With PET-OMAD-S (machine-learned potential), we obtain for ordered W$_{0.75}$Mo$_{0.25}$O$_3$ in Amm2 a volume of 13.9 Å^3/atom.
With PET-OMat-S (machine-learned potential), we obtain for AuPdNi2 in I-4m2 a volume of 13.8 Å^3/atom.
With SevenNet-l3i5 (machine-learned potential), we obtain for Al$_3$NSb$_2$ in I$\bar{4}$m2 (remark: doubtful: it relaxed to a cell whose proportions differ from the given one's by over 8%) a volume of 21.4 Å^3/atom.
With PET-OMAD-S (machine-learned potential), we obtain for ZnGaAlO4 in Imma (+0.5% biaxial strain in the (001) plane) a volume of 10.0 Å^3/atom.
Calculations on Ti4C3N in R-3m (-1.5% biaxial strain in the (0001) plane) with MACE-MPA-0 (machine-learned potential) yield a volume of 9.8 Å^3/atom.
Calculations on β-silicon nitride (-2% (10$\bar{1}$0) biaxial strain) with GFN1-xTB (tight binding) yield a volume of 11.1 Å^3/atom. Experimentally, unstrained Si3N4 (P63/m) has a volume of 10.40 Å³/atom (295 K, diffraction).
Calculations on ordered Si$_{0.5}$Sn$_{0.5}$ in I2$_1$2$_1$2$_1$ with PET-OMat-S (machine-learned potential) yield a volume of 27.6 Å^3/atom.
Calculations on MoAl2 in I4/mmm with PET-OMat-S (machine-learned potential) yield a volume of 15.4 Å^3/atom.
Calculations on Pd5Ga3 in Pbam with PET-OMat-S (machine-learned potential) yield a volume of 15.1 Å^3/atom. As measured, Pd5Ga3 (Pbam) has a volume of 14.35 Å³/atom (diffraction).
Calculations on B1 indium nitride with DFT-PBEsol yield a volume of 12.5 Å^3/atom. When InN (P63mc) is measured, the volume is 15.39 Å³/atom (diffraction).
With DFT-r2SCAN, we obtain for Ti2Ta2NbVC6 in Amm2 a volume of 10.5 Å^3/atom.
Calculations on wurtzite magnesium selenide with PET-OMAD-S+D3(BJ) (machine-learned potential) yield a volume of 25.3 Å^3/atom.
Calculations on TiNbCo$_4$ intermetallic in F$\bar{4}$3m with MACE-MPA-0 (machine-learned potential) yield a volume of 12.7 Å^3/atom.
With DFT-r2SCAN, we obtain for HfGeSi2O8 in P2 a volume of 10.2 Å^3/atom.
Calculations on V$_6$Cu$_2$CO in P4/mmm with DFT-PBE yield a volume of 12.1 Å^3/atom.
Calculations on BaZrO2 in R3m (-1% uniaxial strain along [0001]) with PET-MAD-S 1.6 (machine-learned potential) yield a volume of 20.0 Å^3/atom.
With DFT-PBEsol, we obtain for RuWCN in P3m1 a volume of 10.0 Å^3/atom.
With MACE-MPA-0 (machine-learned potential), we obtain for cinnabar-type mercury selenide in P3$_1$21 (+1.5% (10$\bar{1}$0) biaxial strain) a volume of 29.2 Å^3/atom. As measured, unstrained HgSe (F-43m) has a volume of 28.07 Å³/atom (diffraction).
Calculations on K2ZrWO6 in P4/mmm (at 3 GPa) with PET-OMat-S (machine-learned potential) yield a volume of 13.5 Å^3/atom.
With SevenNet-l3i5 (machine-learned potential), we obtain for potassium hexabromoselenate in Fm$\bar{3}$m (+2.25% (001) biaxial strain) a volume of 34.5 Å^3/atom. In experiments on unstrained K2SeBr6 (Fm-3m), the volume is 30.91 Å³/atom (diffraction).
Calculations on In$_2$GaP$_2$As in P3m1 with r²SCAN+D3(BJ) yield a volume of 24.4 Å^3/atom.
With DFT-PBEsol, we obtain for ordered Mg$_{0.5}$Zn$_{0.5}$ in Pm$\bar{3}$m (P = 7.5 GPa) a volume of 15.5 Å^3/atom.
Calculations on GeSi2O6 in C2 (+1.5% biaxial strain in the (100) plane) with SevenNet-0+D3(BJ) (machine-learned potential) yield a volume of 13.3 Å^3/atom.
With DFT-PBE, we obtain for the barium magnesium tantalum antimonide Ba$_3$Mg$_2$Ta$_3$Sb$_{10}$ in Amm2 a volume of 27.3 Å^3/atom.
Calculations on Ti$_3$Hf$_2$C$_2$N$_3$ in I4/mmm (+1.6% (001) biaxial strain) with DFT (LDA) yield a volume of 10.7 Å^3/atom.
With DFT-PBEsol, we obtain for Sn$_2$GeTe$_3$ in P$\bar{3}$m1 (-0.8% (10$\bar{1}$0) biaxial strain) a volume of 28.8 Å^3/atom.
Calculations on PdNi intermetallic in P$\bar{6}$m2 (+0.75% (10$\bar{1}$0) biaxial strain) with MEAM (force field) yield a volume of 13.3 Å^3/atom.
With PET-OMat-S (machine-learned potential), we obtain for simple cubic antimony a volume of 29.6 Å^3/atom. When it is measured, the volume is 31.55 Å³/atom (diffraction).
Calculations on Ti3V2Ge3 in P63/mcm (-0.8% uniaxial strain along [0001]) with DFT-PBE yield a volume of 15.2 Å^3/atom.
With rev-vdW-DF2, we obtain for lithium zinc antimonide in P4/nmm a volume of 21.3 Å^3/atom.
With r²SCAN+rVV10, we obtain for WMoTe4 in P-6m2 (at 6 GPa) a volume of 23.2 Å^3/atom.
Calculations on YInSiGeO7 in P1 with DFT-PBE yield a volume of 13.4 Å^3/atom.